NbSSe7W3 in P3m1, #156, at a pressure of 1.5 GPa / GFN1-xTB (tight binding) / DOS within ~0.4 eV of EF: 0.333 states/eV per atom
Au2Al2GeO6 in C2/m / r2SCAN-L (remark: doubtful: it includes the strain energy of another functional's geometry) / E_form: -1.9 eV per atom
Cd2Pb2S5Sn in I4mm, #107, -0.5% isotropic strain within the (110) plane / r2SCAN meta-GGA / computed E_gap: 0.3 eV
Ru2Ge3 in R-3c, +1% biaxial strain in the (10-10) plane / r2SCAN meta-GGA / average volume per atom: 17 Å3/atom [measured: unstrained Ru2Ge3 (Pbcn): volume 15.11 Å³/atom (diffraction)]
C2Cl4N3P in Cmcm, #63, under uniaxial strain of -3% in the [001] direction, other dimensions fixed / HSE06+D3 / computed lowest direct band-gap energy E_dir: 4.961 eV / hole conductivity effective mass (directional harmonic mean): 1.897 m0 / strain energy per atom: 1.652 meV atom⁻¹ / uniaxial tensile stress (negative in compression): -0.770 GPa
AgBa2O6Sb in I4/m, #87, uniaxially strained by +1.2% along [001] / SCAN0 / computed lowest direct band-gap energy E_dir: 3.192 eV
CoIr4Zr5 in P4/mmm, #123 / PBEsol+DMFT / maximum dynamically screened moment of a d shell in the paramagnetic state: 0.477 μ_B / max. d-shell μ_inst: 1.483 μ_B / m*/m_band: 1.195
rutile O2V, uniaxially strained by +3% along [110] / vdW-DF / net spin moment: 0.3 Bohr magnetons per atom
C4Ge2Si3Sn3 in P3m1, #156, at a pressure of 1 GPa / HSE06 hybrid DFT / computed E_gap: 0.0 eV
AsSe in P2_1/c, #14, uniaxially strained by +2% along [010] / MACE-MPA-0+D3(BJ) (machine-learned potential) / average volume per atom: 27 Å3/atom [measured: unstrained AsSe (P21/c): volume 26.65 Å³/atom (diffraction)]
BiFe2LaO6 in R-3, #148 / r2SCAN meta-GGA (remark: not the ground state) / mass density: 6.157 g/cm^3 / average distance from each atom to its closest neighbor: 2.021 Å / unit-cell parameter a: 5.591 Å / c-axis lattice parameter: 16.60 Å / average nearest-neighbor distance at the 3-coordinate Fe site: 1.930 Å
LaB4C4 in P-6m2, +2.4% biaxial strain in the (0001) plane, other dimensions held / HSE06 hybrid DFT / DOS within ~0.2 eV of EF: 0.293 states/eV per atom
Co4CuTi in F-43m, #216 / r2SCAN-L (remark: doubtful) / DOS within ~0.2 eV of EF: 1.126 states/eV per atom / spin polarization near the Fermi level: -67.16 % / maximum local spin moment: 1.421 μ_B
NiPtCo6 in P4/nmm, on the lattice of NiPtCu6 / DFT (PBEsol) / net spin moment: 1.4 Bohr magnetons per atom
Cr3Ta2 in I4/mmm, #139 / DFT-LDA / DOS within ~0.2 eV of EF: 0.696 states/eV per atom
Ni6PtSn in P4/mmm, #123 / WC / DOS within ~0.4 eV of EF: 1.249 states/eV per atom / spin polarization near the Fermi level: -27.87 % / maximum local spin moment: 0.706 μ_B
InSc2Se in R-3m, #166, uniaxially strained by +3% along [11-20] / vdW-DF-C09 / DOS within ~0.2 eV of EF: 0.561 states/eV per atom / mean Fermi speed: 3.803 10⁵ m/s
Ca2IrO4 in P4/mmm / DFT (PBEsol) / DOS within ~0.4 eV of EF: 0.703 states/eV per atom
Mo3S4Se2 in Cm, #8, at a pressure of 6 GPa / HSE06+D3 / largest Se–ligand distance in the first coordination shell: 2.486 Å / volumetric change: -9.770 %
C2HgN2Se2 in P21/c / PBEsol+D3(BJ) (remark: doubtful: it includes the strain energy of another functional's geometry) / E_form: 0.5 eV per atom
Mg3O8P2 in Cmce, #64 / r2SCAN meta-GGA / average volume per atom: 10 Å3/atom [measured: Mg3O8P2 (P21/c): volume 12.18 Å³/atom (diffraction)]
BaRb2S4Zn2 in C2/m, #12 / SevenNet-0 (machine-learned potential) (remark: without LO-TO splitting) / highest Γ-point phonon frequency: 282 cm⁻¹
Cu2GeSb2 in I-42d / r2SCAN meta-GGA / DOS within ~0.2 eV of EF: 0.111 states/eV per atom
HgPbY in P6_3mc, #186 / DFT (PBEsol) / average volume per atom: 26 Å3/atom